DFT results

AgAlSe2 (silver aluminium selenide) (No. 115), under biaxial strain of -1.2% in the (001) plane by DFT-LDA -> atomic volume 23.6 Å³/atom; vs measured: unstrained AgAlSe2 (I-42d): volume = 23.83 Å³/atom (diffraction)
AlGeSc2Si (No. 44) by r2SCAN+SOC -> atomic volume 18.0 Å³/atom
In4KPb2Rb3Sn2 (No. 107) by DFT (PBEsol) -> atomic volume 35.0 Å³/atom
CaMg5As4 (P-3m1) by r2SCAN meta-GGA -> atomic volume 22.2 Å³/atom
Co2Ge2Ni (No. 160), at 8 GPa by HSE12 -> atomic volume 11.1 Å³/atom
BiSc3Se6 (Pm) by rVV10 -> atomic volume 26.1 Å³/atom
Br2ClIn (No. 5) by HSE06+D3 -> atomic volume 31.0 Å³/atom
monoclinic aluminium niobate by DFT (PBEsol) -> atomic volume 11.8 Å³/atom
AlIn3Zn2Zr6 (No. 107) by HSE06 hybrid DFT -> atomic volume 20.3 Å³/atom
CaHg2Sb2 (P-3m1) by DFT (PBEsol) -> atomic volume 28.3 Å³/atom
BaSrAg2Sb2 (P-3m1) by HSE06 hybrid DFT -> atomic volume 30.2 Å³/atom
AlCu2GaSe2Te2 (No. 5) by DFT (PBEsol) -> atomic volume 24.0 Å³/atom
Cu2ZrP2 (P-3m1) by HSE06 hybrid DFT -> atomic volume 15.5 Å³/atom
MgPb4S3Se2 (No. 107) by DFT-LDA -> atomic volume 24.4 Å³/atom
Ti2TaNbC4 (P2/m) by PET-OMat-S (machine-learned potential) -> atomic volume 10.8 Å³/atom
NaBO2 (Cmc21), -3% uniaxial strain along [010] by r2SCAN meta-GGA -> atomic volume 13.0 Å³/atom; vs measured: unstrained NaBO2 (R-3c): volume = 11.08 Å³/atom (diffraction)